First-principles data

crystal & space group & system & theory & result & experimental value \\
\hline
trigonal NbS$_{8}$Sn$_{3}$ & P$\bar{3}$m1 & at 1 GPa & HSE06+D3(BJ) & softest optical mode frequency at q = 0 (negative if unstable) -66.94 cm-1 & - \\
rhombohedral AtBa$_{2}$CsO$_{6}$ & R$\bar{3}$ & constrained to the RbBa$_{2}$O$_{6}$At lattice & r2SCAN meta-GGA & softest optical mode frequency at q = 0 (negative if unstable) 67.04 cm-1; average ε$_{∞}$ 3.709; n$_{avg}$ (long-wavelength limit, mean over directions) 1.926; optical birefringence (extraordinary minus ordinary) -0.023 & - \\
tetragonal AlLiO$_{4}$Zn$_{2}$ & I$\bar{4}$2m & - & r2SCAN meta-GGA & softest optical mode frequency at q = 0 (negative if unstable) 159.6 cm-1; average ε$_{∞}$ 3.302; n$_{avg}$ (long-wavelength limit, mean over directions) 1.817; optical birefringence (extraordinary minus ordinary) -0.001 & - \\
tetragonal AuPd$_{2}$Pt & P4/mmm & - & SevenNet-0 (machine-learned potential) & softest optical mode frequency at q = 0 (negative if unstable) 57.89 cm-1 & - \\
trigonal ordered In$_{0.25}$Ga$_{0.25}$Al$_{0.5}$N & P3m1 & - & DFT (PBEsol) & softest optical mode frequency at q = 0 (negative if unstable) 82.16 cm-1; average lattice thermal conductivity at 300 K 83.12 W m⁻¹ K⁻¹; phonon thermal conductivity perpendicular to the c-axis at 300 K 102.2 W m⁻¹ K⁻¹; phonon thermal conductivity along the c-axis at 300 K 45.04 W m⁻¹ K⁻¹; lattice thermal conductivity (κ$_{xx}$ + κ$_{yy}$ + κ$_{zz}$)/3 at 300 K with one isotope per element 86.31 W m⁻¹ K⁻¹ & - \\
tetragonal AgCaSi$_{2}$Zn & I$\bar{4}$m2 & +1.5% equibiaxial strain in (001) & DFT-LDA & softest optical mode frequency at q = 0 (negative if unstable) 68.11 cm-1 & - \\
orthorhombic O$_{5}$Sc$_{2}$Sn & Cmc2$_{1}$ & - & HSE12 & softest optical mode frequency at q = 0 (negative if unstable) -135.7 cm-1 & - \\
Ag3TaS2Te2 & C2 & - & r2SCAN meta-GGA & softest optical mode frequency at q = 0 (negative if unstable) 24.26 cm-1 & - \\
2H-gallium(III) phosphide & - & +1.5% equibiaxial strain in (11$\bar{2}$0) & r2SCAN meta-GGA & softest optical mode frequency at q = 0 (negative if unstable) 83.87 cm-1; average ε$_{∞}$ 9.319; n$_{avg}$ (long-wavelength limit, mean over directions) 3.053 & unstrained GaP (F-43m): electronic permittivity 9.1 (optical dielectric constant), refractive index 2.964 (at 10000 nm) \\
cubic Cl$_{6}$STl$_{2}$ & Fm$\bar{3}$m & constrained to the Cs$_{2}$SCl$_{6}$ lattice & DFT (PBEsol) & softest optical mode frequency at q = 0 (negative if unstable) -31.76 cm-1; average ε$_{∞}$ 4.150; n$_{avg}$ (long-wavelength limit, mean over directions) 2.037; optical birefringence (extraordinary minus ordinary) 0.000 & - \\
Ti2GaGe3 & Amm2 & +1.6% biaxial strain in the (001) plane & PET-OMAD-S (machine-learned potential) & softest optical mode frequency at q = 0 (negative if unstable) 92.41 cm-1 & - \\
γ-indium monoselenide & - & strained +1.12% in shear between [1$\bar{1}$00] and [11$\bar{2}$0] & vdW-DF2 & softest optical mode frequency at q = 0 (negative if unstable) 35.96 cm-1 & - \\
tetragonal nickel germanide & P4/nmm & -1.5% equibiaxial strain in (110) & HISS & softest optical mode frequency at q = 0 (negative if unstable) 124.5 cm-1 & - \\
Pb3HgSeTe3 & Amm2 & - & DFT (PBEsol) & softest optical mode frequency at q = 0 (negative if unstable) 25.18 cm-1 & - \\
tetragonal Mo$_{2}$Ta$_{5}$ & I4/mmm & - & r2SCAN meta-GGA & softest optical mode frequency at q = 0 (negative if unstable) 45.70 cm-1 & - \\
merenskyite (palladium ditelluride) & - & - & AM05 & softest optical mode frequency at q = 0 (negative if unstable) 81.13 cm-1 & - \\
Ti2Ge5C7 & R3m & +1.2% biaxial strain in the (0001) plane & r2SCAN meta-GGA & softest optical mode frequency at q = 0 (negative if unstable) 59.37 cm-1; average ε$_{∞}$ 10.06; n$_{avg}$ (long-wavelength limit, mean over directions) 3.172 & - \\
tetragonal Ge$_{2}$LaNiZn & I$\bar{4}$m2 & - & SevenNet-l3i5 (machine-learned potential) & softest optical mode frequency at q = 0 (negative if unstable) -33.34 cm-1 & - \\
monoclinic ordered Ba$_{0.25}$Sr$_{0.75}$HgIn & Pm & - & PET-OMat-S (machine-learned potential) & softest optical mode frequency at q = 0 (negative if unstable) 31.29 cm-1 & - \\
orthorhombic PbSi$_{2}$Sn$_{3}$ & Imm2 & +2.4% equibiaxial strain in (100) & DFT (PBEsol) & softest optical mode frequency at q = 0 (negative if unstable) 30.20 cm-1 & - \\
tetragonal GdNSn & P4/nmm & - & DFT (PBEsol) & softest optical mode frequency at q = 0 (negative if unstable) 36.77 cm-1 & - \\
orthorhombic MoSiV & Ima2 & - & DFT (PBEsol) & softest optical mode frequency at q = 0 (negative if unstable) 146.5 cm-1; electron-phonon coupling strength λ 0.600; electron mean free path at 300 K 2.652 nm & - \\
orthorhombic cobalt phosphosulfide & Pmn2$_{1}$ & uniaxial strain ∥ [100]: -2% & r2SCAN meta-GGA & softest optical mode frequency at q = 0 (negative if unstable) 206.4 cm-1 & - \\
GeAs & I4mm & - & PET-OMat-S (machine-learned potential) & softest optical mode frequency at q = 0 (negative if unstable) 145.8 cm-1 & - \\